DFT results

Crystal & Space group & Case & Functional & Remark & Result & observed \\
\hline
Mg15La6Mn8C & Fm-3m, No. 225 & - & PBE & - & a 14.04 Å & - \\
WMoS2Se2 & P3m1 & +2% biaxial strain in the (0001) plane & PBE+D3(BJ) & - & a 3.278 Å; cell parameter along the c axis 24.70 Å; theoretical density 7.253 g/cm3; average nearest-neighbor distance ⟨dNN⟩ 2.462 Å; smallest first-neighbour distance of molybdenum 2.420 Å; first-shell Mo bond distance (max.) 2.535 Å & - \\
Rb3CoF5 & P4/mbm, No. 127 & - & PBE+U & - & a 7.559 Å; cell parameter along the c axis 6.512 Å & - \\
TaNb2N3 & I4/mmm, No. 139 & - & r2SCAN & - & a 3.114 Å; cell parameter along the c axis 13.32 Å; theoretical density 10.51 g/cm3; average nearest-neighbor distance ⟨dNN⟩ 2.162 Å & - \\
MnFeNi2 & Imm2, No. 44 & -0.5% biaxial strain in the (100) plane & PBEsol & - & a 3.502 Å; length of lattice vector b 3.470 Å; cell parameter along the c axis 6.960 Å; theoretical density 8.958 g/cm3; average nearest-neighbor distance ⟨dNN⟩ 2.444 Å; smallest first-neighbour distance of manganese 2.445 Å & - \\
MgGaAlO4 & Imma & -2% biaxial strain in the (001) plane & PBE & - & a 5.715 Å; length of lattice vector b 5.794 Å; cell parameter along the c axis 8.522 Å; theoretical density 4.354 g/cm3; average nearest-neighbor distance ⟨dNN⟩ 1.949 Å; smallest first-neighbour distance of aluminum 1.931 Å & - \\
MnP-type NiSi & Pnma & -1.2% biaxial strain in the (001) plane & PBEsol & - & a 5.021 Å; length of lattice vector b 3.335 Å; cell parameter along the c axis 5.576 Å; theoretical density 6.174 g/cm3; average nearest-neighbor distance ⟨dNN⟩ 2.255 Å; smallest first-neighbour distance of nickel 2.255 Å & NiSi (orthorhombic Pnma): a = 5.178, b = 3.331 Å (Pnma setting, powder XRD, on the paper's own axes); unstrained NiSi (B31 (MnP type), Pnma): density = 5.86 g/cm³ \\
Eu2ZnGa6Pb4 & I4/mmm, No. 139 & - & PBE+U & - & a 4.735 Å; cell parameter along the c axis 30.34 Å & - \\
ordered Zn0.25Cd0.75O & P-43m, No. 215 & - & PBE & - & a 5.011 Å; theoretical density 6.159 g/cm3; average nearest-neighbor distance ⟨dNN⟩ 2.094 Å; smallest first-neighbour distance of zinc 2.014 Å; first-shell Zn bond distance (max.) 2.014 Å & - \\
Ge2SbGaTe5 & P3m1, No. 156 & -3% biaxial strain in the (0001) plane & rev-vdW-DF2 & - & a 4.069 Å; cell parameter along the c axis 17.28 Å; theoretical density 6.532 g/cm3; average nearest-neighbor distance ⟨dNN⟩ 2.895 Å; smallest first-neighbour distance of tellurium 2.743 Å; first-shell Te bond distance (max.) 3.159 Å & - \\
Li3Cr2NiO6 & C2/m, No. 12 & - & PBE+U & - & a 12.87 Å; length of lattice vector b 2.941 Å; cell parameter along the c axis 5.879 Å; conventional unit cell angle β 103.2 degrees & - \\
Pd2Co7Sn3 & P3m1, No. 156 & - & PBEsol & - & a 4.210 Å; cell parameter along the c axis 10.46 Å; theoretical density 10.15 g/cm3; average nearest-neighbor distance ⟨dNN⟩ 2.497 Å & - \\
WMoO6 & Amm2 & - & PBE & - & a 7.449 Å; length of lattice vector b 5.560 Å; cell parameter along the c axis 5.598 Å; theoretical density 5.383 g/cm3; average nearest-neighbor distance ⟨dNN⟩ 1.799 Å; smallest first-neighbour distance of molybdenum 1.740 Å & - \\
NiCuAl3 & P3m1, No. 156 & - & PBEsol & - & a 4.062 Å; cell parameter along the c axis 4.885 Å; theoretical density 4.833 g/cm3; average nearest-neighbor distance ⟨dNN⟩ 2.425 Å; smallest first-neighbour distance of nickel 2.406 Å; first-shell Ni bond distance (max.) 2.744 Å & - \\
InTe & P63/mmc, No. 194 & -3.6% biaxial strain in the (0001) plane & PBE+D3(BJ) & - & a 4.157 Å; cell parameter along the c axis 17.89 Å; theoretical density 6.013 g/cm3; average nearest-neighbor distance ⟨dNN⟩ 2.800 Å; smallest first-neighbour distance of tellurium 2.826 Å; first-shell Te bond distance (max.) 2.826 Å & unstrained InTe (I4/mcm): density = 6.29 g/cm³ (298 K) \\
hexagonal Ge2Sb2Te5 & - & -2% biaxial strain in the (0001) plane & rev-vdW-DF2 & - & a 4.184 Å; cell parameter along the c axis 17.50 Å; theoretical density 6.426 g/cm3; average nearest-neighbor distance ⟨dNN⟩ 2.969 Å; smallest first-neighbour distance of antimony 2.985 Å; first-shell Sb bond distance (max.) 3.180 Å & unstrained Ge2Sb2Te5 (P-3m1): a = 4.25, c = 17.27 Å (selected-area electron diffraction); unstrained Ge2Sb2Te5 (trigonal, P-3m1): density = 6.441 g/cm³ (X-ray density) \\
Bi3Se4 & - & 2D form & PBE & - & a 4.348 Å; average nearest-neighbor distance ⟨dNN⟩ 2.929 Å; thickness d from the bottommost to the topmost atom 10.10 Å & - \\
In6WO12 & R-3, No. 148 & - & PBEsol & - & a 9.500 Å; cell parameter along the c axis 8.938 Å; theoretical density 7.592 g/cm3; average nearest-neighbor distance ⟨dNN⟩ 2.020 Å; smallest first-neighbour distance of tungsten 1.932 Å; first-shell W bond distance (max.) 1.932 Å & a = 9.48, c = 8.941 Å (rhombohedral, powder, X-ray diffraction) \\
PtPdNi2Si4 & Pm & +1% biaxial strain in the (001) plane & PBE & - & a 5.466 Å; length of lattice vector b 3.508 Å; cell parameter along the c axis 5.813 Å; theoretical density 7.916 g/cm3; average nearest-neighbor distance ⟨dNN⟩ 2.366 Å; smallest first-neighbour distance of palladium 2.365 Å & - \\
B20 RuSi & - & - & PBE & - & a 4.735 Å; theoretical density 8.082 g/cm3; average nearest-neighbor distance ⟨dNN⟩ 2.393 Å & a = 4.7 Å (cubic, T^4), density = 8.3 g/cm³ (cubic, T^4) \\
MgAlCH & P4/mmm, No. 123 & -0.75% uniaxial strain along [110] & PBEsol & - & a 3.017 Å; cell parameter along the c axis 4.327 Å; theoretical density 2.712 g/cm3; average nearest-neighbor distance ⟨dNN⟩ 2.121 Å; smallest first-neighbour distance of aluminum 2.121 Å; first-shell Al bond distance (max.) 2.163 Å & - \\
2H-NbS2 & P63/mmc, No. 194 & at 4 GPa & PBE+D3(BJ) & - & a 3.263 Å; cell parameter along the c axis 11.43 Å; theoretical density 4.947 g/cm3; average nearest-neighbor distance ⟨dNN⟩ 2.448 Å; smallest first-neighbour distance of sulfur 2.448 Å; first-shell S bond distance (max.) 2.448 Å & NbS2 (2H, P63/mmc) at ambient pressure: a = 3.31, c = 11.89 Å (diffraction); NbS2 (hexagonal, P63/mmc) at ambient pressure: density = 4.41 g/cm³ \\
Mg3Cu5 & C222, No. 21 & +2% uniaxial strain along [001] & PBEsol & - & a 5.325 Å; length of lattice vector b 7.724 Å; cell parameter along the c axis 5.431 Å; theoretical density 5.808 g/cm3; average nearest-neighbor distance ⟨dNN⟩ 2.632 Å; smallest first-neighbour distance of magnesium 2.615 Å & - \\
LaBiFe2O6 & R3, No. 146 & +0.8% biaxial strain in the (0001) plane & r2SCAN & - & a 5.650 Å; cell parameter along the c axis 13.61 Å; theoretical density 7.359 g/cm3; average nearest-neighbor distance ⟨dNN⟩ 2.058 Å; smallest first-neighbour distance of bismuth 2.327 Å; first-shell Bi bond distance (max.) 2.442 Å & - \\
TaWS4 & P-3m1, No. 164 & - & PBE+D3(BJ) & - & a 3.227 Å; cell parameter along the c axis 24.09 Å; theoretical density 7.535 g/cm3; average nearest-neighbor distance ⟨dNN⟩ 2.436 Å; smallest first-neighbour distance of sulfur 2.421 Å; first-shell S bond distance (max.) 2.452 Å & - \\
BC2N & P2221 & at 2 GPa & PBE & - & a 3.595 Å; length of lattice vector b 3.644 Å; cell parameter along the c axis 3.601 Å; theoretical density 3.438 g/cm3; average nearest-neighbor distance ⟨dNN⟩ 1.553 Å; smallest first-neighbour distance of carbon 1.539 Å & - \\
PbSnTe2 & P4/mmm, No. 123 & +0.8% uniaxial strain along [001] & r2SCAN & - & a 4.565 Å; cell parameter along the c axis 6.510 Å; theoretical density 7.112 g/cm3; average nearest-neighbor distance ⟨dNN⟩ 3.228 Å; smallest first-neighbour distance of lead 3.228 Å; first-shell Pb bond distance (max.) 3.255 Å & - \\
LiCu2P2 & I4/mmm & -1.2% uniaxial strain along [001] & PBE & - & a 3.908 Å; cell parameter along the c axis 9.408 Å; theoretical density 4.530 g/cm3; average nearest-neighbor distance ⟨dNN⟩ 2.385 Å; smallest first-neighbour distance of copper 2.336 Å; first-shell Cu bond distance (max.) 2.336 Å & unstrained LiCu2P2 (I4/mmm): a = 3.887, c = 9.55 Å (diffraction) \\
HfZrCN & P3m1, No. 156 & -1.2% uniaxial strain along [1-100] & r2SCAN & - & a 3.180 Å; cell parameter along the c axis 5.537 Å; theoretical density 10.05 g/cm3; average nearest-neighbor distance ⟨dNN⟩ 2.278 Å; smallest first-neighbour distance of carbon 2.271 Å; first-shell C bond distance (max.) 2.303 Å & - \\
Y2Zr2O5Se2 & I4/mmm, No. 139 & at 4 GPa & r2SCAN & - & a 3.922 Å; cell parameter along the c axis 24.22 Å; theoretical density 5.333 g/cm3; average nearest-neighbor distance ⟨dNN⟩ 2.262 Å; average Zr-site bond length (5 nearest neighbors) 2.031 Å & - \\
beta-CsCrCl3 & - & - & PBEsol & not the ground state & a 12.42 Å; length of lattice vector b 7.117 Å; cell parameter along the c axis 6.119 Å; theoretical density 3.579 g/cm3; average nearest-neighbor distance ⟨dNN⟩ 2.614 Å; conventional unit cell angle β 91.22 degrees & - \\
GaGeSbSe4 & I-4m2 & at 1.5 GPa & LDA & - & a 5.449 Å; cell parameter along the c axis 10.51 Å; theoretical density 6.175 g/cm3; average nearest-neighbor distance ⟨dNN⟩ 2.648 Å; smallest first-neighbour distance of germanium 2.701 Å; first-shell Ge bond distance (max.) 2.727 Å & - \\